Calculated properties

Ni2BaGeAs in C2/m, no. 12, -2% strain applied along the [010] axis | SevenNet-0 (machine-learned potential) | cell volume per atom 20.2 A^3/atom
Al2InPAs2 in I-4m2, no. 119, at 2 gigapascals | PBE+D3 | cell volume per atom 23.3 A^3/atom
Sn3MnTe4 in Pm-3m, no. 221 | SevenNet-0 (machine-learned potential) (remark: not the ground state) | cell volume per atom 31.1 A^3/atom
HfLaKO4 in P4/nmm, no. 129 | MACE-MPA-0 (machine-learned potential) | cell volume per atom 16.2 A^3/atom
Pb2NbTiO6 in P4/mmm, +1% uniaxial strain along [110] | MACE-MPA-0 (machine-learned potential) | cell volume per atom 13.3 A^3/atom
Al5CuCo in Cm, no. 8 | DFT-r2SCAN | cell volume per atom 14.1 A^3/atom
Zn2HfBa in P4/mmm, no. 123, +1% strain applied along the [110] axis | SevenNet-l3i5 (machine-learned potential) (remark: doubtful: it relaxed to a cell whose proportions differ from the given one's by over 8%) | cell volume per atom 24.8 A^3/atom
RuCuAl4 in P21/m, +1.5% uniaxial strain along [001] | DFT-PBEsol | cell volume per atom 16.0 A^3/atom
Ni6PtFe in P4/mmm, no. 123, +1.5% strain applied along the [001] axis | DFT-PBE | cell volume per atom 11.7 A^3/atom
Cd4NaP3 in R-3m, no. 166 | DFT (LDA) | cell volume per atom 21.4 A^3/atom
hexagonal VSi2 | PET-OMAD-S (machine-learned potential) | cell volume per atom 12.4 A^3/atom [experimental value: volume 12.82 Å³/atom (diffraction)]
BPO4 in P21, no. 4, at 15 gigapascals | DFT-PBE | cell volume per atom 9.3 A^3/atom [experimental value: BPO4 (P3121) at ambient pressure: volume 9.48 Å³/atom (diffraction)]
WP in Fm-3m, no. 225, at 2.5 gigapascals | PET-OMat-S (machine-learned potential) | cell volume per atom 15.2 A^3/atom [experimental value: WP (Pnma) at ambient pressure: volume 14.39 Å³/atom (diffraction)]
SnSi5 in P3m1, no. 156, (0001) biaxial strain, ε = -1.2% | DFT-PBEsol | cell volume per atom 21.8 A^3/atom
ordered ZnSn0.5Si0.5O3 in R3, no. 146, (0001) biaxial strain, ε = +1.2% | rigid-ion Morse (force field) | cell volume per atom 10.3 A^3/atom
ordered ZnSe0.5Te0.5 in R3m, no. 160 | DFT-PBE | cell volume per atom 26.4 A^3/atom